Computed values

GGA-PBEsol run on MnCo5Sb (P4/mmm) finished: energy of formation = 0.09 eV/atom
r2SCAN meta-GGA run on triclinic MgGaInSe2STe (P1, triclinic) (remark: doubtful) finished: hole mass (harmonic mean over directions) = 0.378 m_e
r2SCAN+rVV10 run on orthorhombic FeSeO4 (Cmcm, orthorhombic) (remark: not the ground state) finished: net moment = 0.67 μB/atom
r2SCAN meta-GGA run on tetragonal RuNi4Al5 (P4/mmm, tetragonal), +0.75% [001] uniaxial strain finished: volume = 12.1 Å³/atom
r2SCAN meta-GGA run on Bi-IV, +4.5% [001] uniaxial strain (remark: doubtful) finished: density of states within about 0.2 eV of the Fermi level = 0.573 states/eV per atom
r2SCANh run on tetragonal Li3VO4 (I-42m, tetragonal) finished: computed smallest direct gap = 5.401 eV; vs experiment: Li3VO4 (Pmn21): optical gap = 3.87 eV (single crystal, UV-visible transmission edge)
DFT-LDA run on monoclinic Zn4AtI7 (Cm, monoclinic) (remark: doubtful) finished: hole mass (harmonic mean over directions) = 0.645 m_e
PET-OMat-S (machine-learned potential) run on monoclinic TiPtCo2 (P21/m, monoclinic) finished: volume = 13.1 Å³/atom
HSE06 hybrid DFT run on monoclinic Sc6Bi2SbTe3 (C2/m, monoclinic), -3% (001) biaxial strain finished: computed band gap = 0.00 eV
r2SCAN meta-GGA run on monoclinic HfV2C2 (C2/m, monoclinic), ordered C2/m structure finished: density = 8.533 g/cm³, mean distance to the nearest neighbour = 2.039 Å, lattice constant a = 5.275 Å, lattice constant b = 9.032 Å, lattice constant c = 5.339 Å, β of the conventional cell = 111.3 °
GGA-PBEsol run on Fe3Ge (Pm-3m), spins parallel finished: density of states within about 0.2 eV of the Fermi level = 0.776 states/eV per atom, mean Fermi velocity = 2.260 10⁵ m/s, spin polarisation near the Fermi level = -64.24 %, largest spin moment on one atom = 2.098 μB; vs experiment: Fe3Ge (Pm-3m): ordered moment = 2.2 μB (for Fe, magnetization and Mossbauer spectroscopy)
r2SCAN meta-GGA run on rhombohedral IrCu5 (R32, rhombohedral), -2.25% (10-10) biaxial strain finished: volume = 11.9 Å³/atom
HSE06+D3(BJ) run on orthorhombic C5H6IN3O2 (P212121, orthorhombic) finished: computed band gap = 2.55 eV; vs experiment: optical gap = 2.53 eV (UV-Vis transmission cutoff)
HSE06+D3(BJ) run on tetragonal BNH2 (P43212, tetragonal), 2 GPa finished: mean electron mass = 1.29 m_e
r2SCAN meta-GGA run on orthorhombic Sn2LaPt (Cmcm, orthorhombic) finished: density = 9.656 g/cm³, mean distance to the nearest neighbour = 2.850 Å, lattice constant a = 4.505 Å, lattice constant b = 11.84 Å, lattice constant c = 7.373 Å, mean distance from the Sn site to its 12 nearest neighbours = 3.293 Å
r2SCAN meta-GGA run on Pb5SSe4 (C2/m) finished: volume = 28.9 Å³/atom